Compound, Space group, System, Theory, Remark, Result, lab value
monoclinic CaZn2PBr3, "Pm, monoclinic", -, DFT-HSE06, -, calculated smallest direct gap 2.883 eV, -
trigonal SiGe, "P3m1, trigonal", "+4.5% biaxial strain in the (0001) plane, other dimensions held", M05-2X, -, calculated smallest direct gap 2.136 eV, -
monoclinic SiSeS, "P2/m, monoclinic", -, LDA (VWN), -, calculated smallest direct gap 0.718 eV, -
LaAg2InO4, P-3m1, -, DFT-HSE06, -, calculated smallest direct gap 2.695 eV, -
rhombohedral PbIn4P4Se, "R3m, rhombohedral", on the lattice of CdIn4P4Se, RS-DDH+SOC, -, calculated smallest direct gap 1.174 eV, -
orthorhombic CdHg2Zn3Te6, "Pmm2, orthorhombic", -, TASK, -, calculated smallest direct gap 1.312 eV, -
orthorhombic AlB2PAs2, "Imm2, orthorhombic", +1.2% uniaxial strain along [010], DFT-HSE06, -, "calculated smallest direct gap 1.980 eV; energy relative to the unstrained cell 1.596 meV/atom; uniaxial stress, positive in tension 2.729 GPa", -
BaS3, Aea2, +2.4% uniaxial strain along [010], DD-PBE0+SOC, -, calculated smallest direct gap 2.661 eV, "BaS3 (P-421m): optical gap 2.6 eV (give or take 0.1, at room temperature, from a Tauc plot of transmittance, on a polycrystalline film)"
Ga5Sb3Se3, Pmm2, -, DFT-r2SCAN, -, calculated smallest direct gap 0.459 eV, -
orthorhombic Ga3AlBSb5, "Imm2, orthorhombic", -, DFT-HSE06, -, calculated smallest direct gap 0.532 eV, -
tetragonal Li2YAlO4, "I-42m, tetragonal", -, DFT-HSE06, -, calculated smallest direct gap 7.109 eV, -
orthorhombic InPS3, "Cmc2_1, orthorhombic", -, DD-r2SCANH+SOC, -, calculated smallest direct gap 1.662 eV, -
rhombohedral strontium fluorotitanate, "R-3m, rhombohedral", -, DFT-HSE06, -, calculated smallest direct gap 6.761 eV, -
rhombohedral InAlO3, "R3m, rhombohedral", -2.4% biaxial strain in the (11-20) plane, r2SCAN0, -, calculated smallest direct gap 5.466 eV, -
monoclinic In2AlAs2Bi, "Cm, monoclinic", -, PBEsol0, "doubtful: the run may have ended in a false, metastable or unconverged electronic or spin state", calculated smallest direct gap 0.221 eV, -
cubic PSN, -, -, HISS, -, calculated smallest direct gap 4.215 eV, "Pb2ScNbO6 (alloy, Pm-3m): band gap 3.2 eV (optical absorption edge)"
rhombohedral indium mononitride, "R3m, rhombohedral", -, sX-LDA, -, calculated smallest direct gap 0.168 eV, InN (P63mc): band gap 0.69 eV
orthorhombic monochlorogermane, "Cmc2_1, orthorhombic", at 1.5 GPa, evGW@r2SCAN, -, calculated smallest direct gap 8.590 eV, -
orthorhombic barium silicide, -, +1.5% uniaxial strain along [001], DFT-HSE06, -, calculated smallest direct gap 1.488 eV, "BaSi2 (Pnma): smallest direct gap 1.39 eV (film, 500 nm, 295 K, direct absorption edge from photocurrent spectrum)"
orthorhombic perovskite potassium metaniobate, -, +1.12% shear strain between [001] and [100], DFT-HSE06, -, calculated smallest direct gap 4.457 eV, -
tetragonal Ag2CdSnTe4, "I-42m, tetragonal", -, DFT-r2SCAN, -, calculated smallest direct gap 0.149 eV, -
monoclinic CuAlGaS3Br, "Cm, monoclinic", +4.5% shear strain between [001] and [010], DFT-PBEsol, -, calculated smallest direct gap 1.151 eV, -
rhombohedral GaAlN2, "R3m, rhombohedral", -0.5% uniaxial strain along [11-20], HLE16, -, calculated smallest direct gap 3.451 eV, -
trigonal NaRbTeSe, "P3m1, trigonal", -, N12-SX, -, calculated smallest direct gap 1.811 eV; hole mass (harmonic mean over directions) 1.070 m_e, -